GGA-PBEsol run on VMo3Cu4Al4 in I4mm, at 8 GPa (remark: without LO-TO splitting) finished: ω_max(Γ) = 341 cm⁻¹
optB88-vdW run on LiPS in P2₁/m (remark: without LO-TO splitting) finished: ω_max(Γ) = 497 cm⁻¹
MACE-MPA-0+D3(BJ) (machine-learned potential) run on Ga₄Te₃Se in P3m1, shear strain of +2.25% between the [0001] and [112̄0] directions (remark: without LO-TO splitting) finished: ω_max(Γ) = 257 cm⁻¹
r²SCAN run on In5P4Sb in I-4m2, -3% biaxial strain in the (001) plane, other dimensions held (remark: without LO-TO splitting) finished: ω_max(Γ) = 347 cm⁻¹
r²SCAN run on CoPt₂Cu intermetallic in Pmmm (remark: without LO-TO splitting) finished: ω_max(Γ) = 228 cm⁻¹
r²SCAN run on Tl₂LiIrCl₆ (thallium lithium iridium chloride) in I4/m (remark: without LO-TO splitting) finished: ω_max(Γ) = 332 cm⁻¹
r²SCAN run on Sr₂AsI in R3̄m, uniaxial strain ε = +1.5% along [11̄00] (remark: without LO-TO splitting) finished: ω_max(Γ) = 153 cm⁻¹
PET-OMAD-S (machine-learned potential) run on Ga₅PBi₃Sb in R3m (remark: without LO-TO splitting) finished: ω_max(Γ) = 322 cm⁻¹
r²SCAN run on TeO3 in R-3c, -1.5% biaxial strain in the (11-20) plane (remark: without LO-TO splitting) finished: ω_max(Γ) = 865 cm⁻¹
GGA-PBEsol run on Sr₂ZnO₂I₂ in C2/m (remark: without LO-TO splitting) finished: ω_max(Γ) = 650 cm⁻¹
DFT-LDA run on Sn₈GeSi in I4̄ (remark: without LO-TO splitting) finished: ω_max(Γ) = 330 cm⁻¹
GGA-PBEsol run on Na2GeBr2Cl2 in Cmmm, +2% uniaxial strain along [010] (remark: without LO-TO splitting) finished: ω_max(Γ) = 210 cm⁻¹
r²SCAN run on nine-layer rhombohedral BaRuO₃, uniaxial strain ε = -1.2% along [112̄0] (remark: without LO-TO splitting) finished: ω_max(Γ) = 648 cm⁻¹; vs measured: unstrained BaRuO3 (9-layer polytype, R-3m): highest zone-centre phonon 625 cm⁻¹ (single crystal, 300 K, Raman scattering)
HSE run on YZrPb intermetallic in P4/nmm (remark: without LO-TO splitting) finished: ω_max(Γ) = 218 cm⁻¹
PET-MAD-S 1.6 (machine-learned potential) run on MgAu₂SiSe₄ in Pmn2₁ (remark: without LO-TO splitting) finished: ω_max(Γ) = 414 cm⁻¹
vdW-DF3-opt1 run on GeF₄ in I4̄3m, pressurized to 1 GPa (remark: without LO-TO splitting) finished: ω_max(Γ) = 725 cm⁻¹
rVV10 run on TiTe₃ (titanium telluride) in Cmcm (remark: without LO-TO splitting) finished: ω_max(Γ) = 236 cm⁻¹
PET-OMAD-S (machine-learned potential) run on LiZrPdIn intermetallic in F4̄3m (remark: without LO-TO splitting) finished: ω_max(Γ) = 376 cm⁻¹
r²SCAN run on L12 ZrAl₃ in Pm3̄m, pressurized to 12 GPa (remark: without LO-TO splitting) finished: ω_max(Γ) = 386 cm⁻¹
MACE-MPA-0 (machine-learned potential) run on TiPtHg intermetallic in P4/nmm, lattice fixed to that of TiPtAu (remark: without LO-TO splitting) finished: ω_max(Γ) = 215 cm⁻¹
MACE-MPA-0 (machine-learned potential) run on IrRuCuAl intermetallic in F4̄3m (remark: without LO-TO splitting) finished: ω_max(Γ) = 283 cm⁻¹
rVV10 run on TiTeSe2S2 in P-1, +3.6% biaxial strain in the (100) plane (remark: without LO-TO splitting) finished: ω_max(Γ) = 284 cm⁻¹
GGA-PBEsol run on V6RhPd in Pm-3 (remark: without LO-TO splitting) finished: ω_max(Γ) = 292 cm⁻¹
r²SCAN run on MgAgBr₃ (magnesium silver bromide) in R3̄, lattice fixed to that of MgAgCl₃ (remark: without LO-TO splitting) finished: ω_max(Γ) = 329 cm⁻¹